Simulation summary

[WC] In2Ga2BN5 in #119: atomic volume = 11.7 A^3/atom
[r²SCAN+SOC] Li2Ga in #63: N(E) within ~0.2 eV of EF = 0.213 states/eV per atom
[PBEsol] ScPO4 in #14 (remark: without LO-TO splitting): maximum zone-center phonon frequency (no LO-TO splitting) = 868 cm-1
[vdW-DF2] GeSi7 in #160: calculated energy gap = 0.81 eV
[PET-OMat-S (machine-learned potential)] Na2LiInBr2Cl4 in #1, +1.6% uniaxial strain along [100]: atomic volume = 28.0 A^3/atom
[SevenNet-0 (machine-learned potential)] Cu2Al2SO3 in #8 (remark: without LO-TO splitting): maximum zone-center phonon frequency (no LO-TO splitting) = 584 cm-1
[r2SCAN] HfZrO4 in #31, +3% uniaxial strain along [100]: energy difference ΔE with respect to the unstrained lattice = 7.193 meV per atom, tension-positive uniaxial stress = 7.525 GPa
[PBEsol] PtNi5 in #187: N(E) within ~0.2 eV of EF = 1.978 states/eV per atom, spin polarization near EF = -81.67 %, maximum local spin moment = 0.727 Bohr magnetons
[PET-OMAD-S+D3(BJ) (machine-learned potential)] YSc2Al2N5 in #8: Voigt–Reuss–Hill shear modulus = 140.8 GPa, modulus of elasticity (Hill average) = 343.2 GPa, maximum zone-centre phonon frequency ω_max of the modelled cell = 737.1 cm-1, Poisson's ratio (Voigt–Reuss–Hill average) = 0.219, longitudinal sound speed in the polycrystalline material = 9.036 km/s, aggregate shear-wave velocity VS = 5.422 km/s
[PBEsol+SOC] Mn2CoZn in #99: total magnetic moment per atom = 1.67 μ_B/atom
[rVV10] Hf2ZrS4Se2 in #156: c13 = 11.23 GPa, c33 = 42.60 GPa, c44 = 10.10 GPa, Poisson's ratio (Voigt–Reuss–Hill average) = 0.239
[LDA] Ni2Al in #36: atomic volume = 11.1 A^3/atom
[r²SCAN-L] CdHgS2 in #115, at 4 GPa: atomic volume = 24.6 A^3/atom
[r2SCAN] BaZn3In in #107: minimum optical phonon frequency ω_min at the Γ point (imaginary modes negative) = 39.33 cm-1
[PBEsol] SrAl2Te4 in #97, -1.5% biaxial strain in the (001) plane (remark: without LO-TO splitting): maximum zone-center phonon frequency (no LO-TO splitting) = 342 cm-1
[PET-OMat-S (machine-learned potential)] ScBiO3 in Cc, +3% biaxial strain in the (100) plane, other dimensions held: energy difference ΔE with respect to the unstrained lattice = 14.76 meV per atom, average in-plane stress (tensile positive) = 5.218 GPa
[PBEsol] Na2HgSiS2Se2 in Fmm2: ΔEf = -0.70 eV per atom
[r²SCAN+D3(BJ)] CSe in #62, at 0.5 GPa (remark: doubtful): cell parameter along the b axis = 6.375 Å, unit-cell edge length c = 4.017 Å
[PBEsol] BeZn2CdTe4 in #111: bulk modulus B = 50 GPa
[PBEsol] pyrite-type PtAs2: atomic volume = 17.9 A^3/atom [experimental value: volume = 17.70 Å³/atom (diffraction)]
[PBEsol] monoclinic wolframite-type CuWO4, +1% biaxial strain in the (010) plane (remark: not the ground state): atomic volume = 10.8 A^3/atom [experimental value: unstrained CuWO4 (P-1): volume = 11.10 Å³/atom (diffraction)]
[r²SCAN+D3(BJ)-ATM] Sc3Al3PNO6 in Cm: atomic volume = 11.8 A^3/atom
[r2SCAN] ScHfCuZn in #99: ΔEf = -0.24 eV per atom
[PET-OMat-S (machine-learned potential)] FeS in P63/mmc: ΔEf = -0.25 eV per atom [experimental value: FeS (troilite, P-62c): formation enthalpy = -100.96 kJ/mol (298.15 K)]